1. Zr2Zn, (100) film, about 8 Å thick, with Cd for the outermost Zn: PBE calculated band gap 0.00 eV
2. bismite (Bi$_2$O$_3$): MACE-MPA-0 (machine-learned potential) V/N 17.2 Å3/atom [experimental value: volume = 16.51 Å³/atom (diffraction)]
3. Ti$_3$Se$_4$ in P6$_3$/m, (0001) slab, t$_{film}$ = 8.9 Å: PBE E$_{vac}$ − E$_F$ 4.48 eV
4. BaNiS$_2$ in P4/nmm, (001) slab, t$_{film}$ = 8.8 Å: LDA surface energy γ 0.40 J/m²
5. CoAl2 in P2/m, (001) surface, 19.0 Å film: PBE mean density of states in a window of roughly ±0.2 eV centred on E$_F$ 0.587 states/eV per atom
6. SnBiSbTe$_4$ in R3m: LDA Hill shear modulus 26.75 GPa, E$_{VRH}$ 66.13 GPa, elastic modulus C$_{11}$ 85.14 GPa, elastic modulus C$_{12}$ 20.85 GPa, elastic modulus C$_{13}$ 29.09 GPa
7. HfTiO$_4$ in Pmc2$_1$, V$_\text{Hf}^{0}$ defect, 24-site supercell, all Δμ = 0 relative to the elemental phases: SevenNet-l3i5 (machine-learned potential) E$_f$ 14.78 eV
8. In$_3$GaAs$_2$Sb$_2$ in Pm, Sn$_\text{Sb}$ defect (4-fold site), 25% Sn-doped: optB88-vdW mean density of states in a window of roughly ±0.4 eV centred on E$_F$ 0.377 states/eV per atom
9. SbGa2P2As in Imm2, (100) surface, 7.8 Å film: PBEsol ionization potential (IP) 4.83 eV
10. 1T-PtSSe, ultrathin sheet, 3 ML: rev-vdW-DF2 (remark: doubtful) conduction band minimum below the vacuum level 5.82 eV
11. Si$_7$C in P$\bar{4}$3m: WC longitudinal wave speed c$_L$ in a polycrystal 8.992 km/s, v$_t$ (polycrystal) 5.314 km/s, Debye temperature from elastic constants 676.3 K
12. BiSbP2O8 in Pm: LDA V/N 13.0 Å3/atom
13. diaspore (HAlO2) in Pnma, (010) surface, 7.1 Å film: SevenNet-0 (machine-learned potential) surface energy γ 1.58 J/m² [experimental value: HAlO2 (boehmite, Cmcm): mean surface energy = 0.5 J/m² (surface enthalpy)]
14. HfZr3S8 in Pm, Y substituting for Zr (site 1 of 3), 1 in 6: PBE (remark: doubtful: it includes the strain energy of another functional's geometry) substitutional energy 0.24 eV
15. IrPtSi$_2$ in Pmc2$_1$, (010) slab, t$_{film}$ = 6.0 Å: LDA E$_{vac}$ − E$_F$ 3.72 eV
16. TlScF$_4$ in P4/mmm: PBEsol frequency of the highest optical mode at Γ in the computed cell 637.3 cm^-1
17. MnRuP2 in Pmn21: PBE (remark: doubtful: it includes the strain energy of another functional's geometry) formation energy from the elements -0.52 eV atom⁻¹
18. CdMgAl3GaO8 in R3m: LDA V/N 10.0 Å3/atom
19. AlBNP in P3m1, H$_\text{i}^{0}$ defect, calculated in a cell of 36 atoms: PBE+D3 (remark: doubtful) net spin magnetic moment per cell 0.000 Bohr magnetons, highest spin moment of any atom 0.000 Bohr magnetons
20. monoclinic Ga$_2$O$_3$, (100) slab, t$_{film}$ = 6.0 Å: PBE+D3 ionization potential (IP) 7.01 eV
21. Al$_3$PAs$_2$ in P3m1, As$_\text{P}^{0}$ defect, 24-site supercell, all Δμ = 0 relative to the elemental phases: PBEsol+D3(BJ) (remark: doubtful: it includes the strain energy of another functional's geometry) E$_f$ 0.16 eV
22. gamma-LiAlO$_2$, (001) slab, t$_{film}$ = 4.7 Å: PBE+D3(BJ) (remark: doubtful: it includes the strain energy of another functional's geometry) surface energy γ 1.84 J/m²
23. CoNiAs$_2$ in P$\bar{3}$m1: PBE (remark: doubtful) formation energy from the elements -0.27 eV atom⁻¹
24. Ca3PI3 in Pm-3m: PBE a-axis lattice constant 6.207 angstrom